Formula  Symmetry  Case  Functional  Remark  Result  experiment
K2NaCrF6  Fm-3m  -  r2SCAN+rVV10  -  largest single-site spin moment (m_max) 2.538 μB  -
Ba3Au2Zn2P4  No. 164  point defect P_Au⁰, 33-atom cell, from the pure elements  PET-OMat-S (machine-learned potential)  -  formation energy 0.92 eV  -
GaBiO4  No. 65  -  MACE-MPA-0 (machine-learned potential)  -  bulk modulus B 150 GPa  -
CdAt2  No. 164  two-dimensional (2D) nanosheet, 2 layers  DFT-LDA  -  electron affinity χ 4.43 eV  -
HfPt4S4Se6  Cm  sheet, 2 layers  HSE06+D3(BJ)  doubtful  valence band maximum below the vacuum level 5.84 eV  -
YNbN2O  No. 26  -  HSE12+SOC  -  cell volume per atom 12.9 Å^3/atom  -
stannite-type Cu2CdSnSe4  -  point defect Ni_Sn, 1 in 4  r²SCAN  -  lattice parameter a 5.803 Å; c-axis lattice parameter 11.35 Å; average of the 4 shortest interatomic distances from the doping site 2.344 Å; relative change in volume per atom -2.850 %  -
AlB7N4P4  No. 8  two-dimensional (2D) nanosheet, 1 layer  HSE06+D3(BJ)  -  calculated bandgap energy 0.00 eV  -
YGaI4  No. 12  two-dimensional (2D) nanosheet, 1 layer  HSE  -  calculated minimum direct band gap 2.158 eV; orientationally averaged effective hole mass (harmonic average) 0.617 m0  -
ordered Sr0.375Ca0.625  No. 65  -  TM  doubtful: it includes the strain energy of another functional's geometry  enthalpy of formation 0.02 eV atom⁻¹  -
CsGeBrI2  P1  neutral Ge vacancy, 30-atom cell, from the pure elements  GGA-PBEsol  doubtful  formation energy 1.12 eV  -
Mg4La2AuAg  Amm2  Sn substituting for Mg (next to 2 Ag, 1 Au, 5 La and 4 Mg), 1 in 16  HSE12s  -  average DOS within approximately ±0.4 eV of the Fermi level 0.541 states/eV per atom  -
Ag2ZnF5(001) surface  No. 63  15.9 Å film  r²SCAN  -  average nearest-neighbor distance 2.061 Å; film thickness t from the outermost nuclear positions 13.85 Å; shortest interatomic contact 1.911 Å  -
1T-TiS2  P-3m1  Hf substituting for Ti, 1 in 9  rVV10  -  average DOS within approximately ±0.4 eV of the Fermi level 0.225 states/eV per atom  -
K2Sb2STe3  P1  -  DFT-LDA  -  calculated bandgap energy 0.97 eV  -
Sn7Ge2Si7  P2  Ga substituting for Sn (site 4 of 5), 1 in 14  HSE  -  average DOS within approximately ±0.4 eV of the Fermi level 0.142 states/eV per atom  -
Na2CrF4  P21/c  (010) surface, 18.7 Å film  r2SCAN+rVV10  -  valence band maximum below the vacuum level 2.68 eV  -
Zr5Ta3C4  No. 8  -  MS-PBEl  -  average DOS within approximately ±0.4 eV of the Fermi level 0.550 states/eV per atom  -
B2 VRu  Pm-3m  K substituting for V, 1 in 16  PBEsol+DMFT  -  largest screened d-shell local moment in the paramagnetic phase 0.500 μB; largest equal-time local magnetic moment of any d shell 1.921 μB  -
Zr6Fe7(10-11) surface  No. 166  12.7 Å film  GGA-PBEsol  -  surface energy per unit area 2.42 J/m^2  -
wulfenite (PbMoO4)  -  -  GGA-PBEsol  -  C44 25.86 GPa; isotropic Poisson ratio (VRH) 0.343; longitudinal wave speed cL in a polycrystal 3.976 km s⁻¹; transverse acoustic velocity vT in polycrystalline form 1.945 km s⁻¹; θD from elastic constants 266.0 K  C44 26.7 GPa (single crystal), Poisson's ratio 0.35, longitudinal speed of sound 3.66 km/s, transverse speed of sound 1.899 km/s (298 K, Hill average from single-crystal elastic constants, ultrasonic pulse), Debye temperature 190 K (scheelite, from elastic constants)
CsNaZnS2  No. 15  -  HSE  -  enthalpy of formation -1.13 eV atom⁻¹  -
IrNi4(100) surface  No. 87  8.4 Å film  optPBE-vdW  -  net magnetization 0.54 μB/atom  -
ordered Ga0.25Al0.75P0.5As0.5(11-20) surface  No. 156  9.8 Å film  HSE  -  calculated minimum direct band gap 2.329 eV  -
MgCuSi  No. 157  point defect Mg_Si⁰ (next to 3 Cu and 6 Mg), 27-atom cell  r²SCAN  -  average outward breathing displacement of the defect's nearest neighbours 0.148 Å; maximum host-atom displacement 0.173 Å  -
Fe3Al2Si3  No. 2  -  GGA-PBEsol  -  cell volume per atom 12.0 Å^3/atom  volume 12.54 Å³/atom (293 K, diffraction)
Cs2Li4AsSb  Pmm2  -  HSE  -  calculated maximum gap around the Fermi energy 1.251 eV; calculated electronic gap between occupied and empty levels 1.251 eV  -
ZrPtGe  No. 62  -  GGA-PBEsol  -  enthalpy of formation -1.06 eV atom⁻¹  -
Y2Sc2Ag3Hg5  No. 1  -  r²SCAN  doubtful: it includes the strain energy of another functional's geometry  enthalpy of formation -0.33 eV atom⁻¹  -
MoVSe2Te2  No. 187  point defect Ga_V, 1 in 4  r2SCAN+D3(BJ)  -  average DOS within approximately ±0.4 eV of the Fermi level 0.453 states/eV per atom; degree of spin polarisation around EF 21.48 %; largest single-site spin moment (m_max) 1.383 μB  -
C54 TiSi2  -  point defect Be_Si, 1 in 24  HSE  -  average DOS within approximately ±0.4 eV of the Fermi level 0.315 states/eV per atom  -
Hf2Sn3S9Se  Cm  -  r2SCAN+D3(BJ)  -  cell volume per atom 23.1 Å^3/atom  -